DFT results

tetragonal sodium thiophosphate
functional: r2SCAN+rVV10
computed energy gap: 2.60 eV
expt.: band gap = 4.05 eV (powder, UV-vis diffuse reflectance)

strontium lithium nitridoaluminate (LiSrAl3N4) in No. 2
functional: vdW-DF2
computed energy gap: 3.12 eV
expt.: optical gap = 4.7 eV

α-cesium chloride
functional: PBE0
computed energy gap: 7.15 eV
expt.: band gap = 8.3 eV

LiGaSe2 in Pna21, on the r2SCAN structure
functional: HSE06
computed energy gap: 3.21 eV
expt.: band gap = 3.65 eV (single crystal, 298 K)

Magnéli phase V5O9 in P-1
functional: HSE06
computed energy gap: 1.47 eV
expt.: band gap = 0.2 eV

ZnSb2O6 in P42/mnm, on the r2SCAN structure
functional: DD-r2SCANH with spin-orbit coupling
computed energy gap: 3.83 eV
expt.: optical gap = 3.38 eV (the weak onset of a forbidden direct transition, at an unstated temperature, from a Tauc plot, on a single crystal)

Be3Al2Si6O18 in P6/mcc
functional: PBEsol
computed energy gap: 5.40 eV
expt.: band gap = 8.9 eV (single crystal, 300 K, estimate from VUV reflection and luminescence excitation spectra)

vysotskite (palladium sulfide) in No. 84
functional: optB88-vdW
computed energy gap: 0.00 eV
expt.: band gap = 1.6 eV

rock-salt neodymium nitride
functional: PBE
remark: 4f levels left out
computed energy gap: 0.00 eV

ceria (CeO2) in Fm-3m, on the r2SCAN structure
functional: r2SCANh
computed energy gap: 3.09 eV
expt.: band gap = 3.19 eV

YAG (YAG)
functional: HSEsol
computed energy gap: 6.20 eV
expt.: optical gap = 6.2 eV (garnet, approximate, ultraviolet absorption)

mercury(II) chloride (HgCl2) in No. 62, on the r2SCAN+rVV10 structure
functional: G0W0 from r2SCAN
computed energy gap: 5.22 eV
expt.: band gap = 4.4 eV

NaSb in No. 14
functional: HSEsol
computed energy gap: 0.91 eV
expt.: band gap = 0.82 eV

scheelite LLF
functional: r2SCAN+rVV10
computed energy gap: 7.96 eV
expt.: band gap = 10.4 eV (scheelite, single crystal)

Aurivillius-phase strontium bismuth niobate in No. 36, on the r2SCAN structure
functional: r2SCANh
computed energy gap: 3.54 eV
expt.: band gap = 3.43 eV (powder, UV-visible absorption edge)

sodium indate (NaInO2) in No. 166
functional: HSE06+D3
computed energy gap: 3.80 eV
expt.: band gap = 3.9 eV (powder)

Tl2CeP2S7 in No. 14, on the r2SCAN+rVV10 structure
functional: HISS
computed energy gap: 3.56 eV

ErPdSb in No. 216
functional: BEEF-vdW
remark: 4f levels left out
computed energy gap: 0.20 eV
expt.: band gap = 0.28 eV (polycrystal, Arrhenius slope of high-temperature resistivity)

β-uranium(VI) oxide
functional: r2SCAN0
computed energy gap: 4.35 eV
expt.: band gap = 2.17 eV (experimental value quoted from Idriss)

NaSc(SeO3)2 in No. 62
functional: B3LYP
computed energy gap: 5.78 eV
expt.: optical gap = 5.5 eV (298 K, UV-vis diffuse reflectance)

spinel mercury chromium selenide
functional: B3LYP
computed energy gap: 0.81 eV
expt.: optical gap = 0.84 eV (spinel, 298 K)

CsCl-type CsBr in Pm-3m, on the r2SCAN+rVV10 structure
functional: HISS
computed energy gap: 6.30 eV
expt.: band gap = 7.3 eV (CsCl type, mostly low-temperature values)

monoclinic copper germanium sulfide
functional: LDA
computed energy gap: 0.18 eV
expt.: band gap = 1.65 eV (powder, 295 K, quantum-efficiency edge)

monoclinic TlGaSe2 in C2/c
functional: r2SCAN+rVV10
computed energy gap: 1.52 eV
expt.: band gap = 1.95 eV (monoclinic, indirect)

aluminum arsenide (AlAs)
functional: r2SCANh
computed energy gap: 2.26 eV
expt.: band gap = 2.16 eV (approximate)

BiPS4 in Ibca, on the r2SCAN+rVV10 structure
functional: r2SCAN0
computed energy gap: 3.14 eV

Na3As-type sodium antimonide
functional: BEEF-vdW
computed energy gap: 0.45 eV
expt.: band gap = 1.1 eV (hexagonal, Na3As type, n-type)

K3Cu3Th2S7 in Cmcm
functional: B3LYP
computed energy gap: 2.90 eV
expt.: optical gap = 2.49 eV (at an unstated temperature, by optical spectroscopy)

BaLa2In2S7 in No. 55
functional: r2SCANh
computed energy gap: 2.35 eV

La2ZrS5 in Pnma
functional: r2SCANh
computed energy gap: 1.96 eV

indium hydroxide (In(OH)3) in No. 148, on the r2SCAN structure
functional: DD-r2SCANH with spin-orbit coupling
computed energy gap: 6.48 eV
expt.: In(OH)3 (Im-3): band gap = 5.15 eV

beta-iron(II) selenide in No. 129
functional: r2SCANh
computed energy gap: 1.54 eV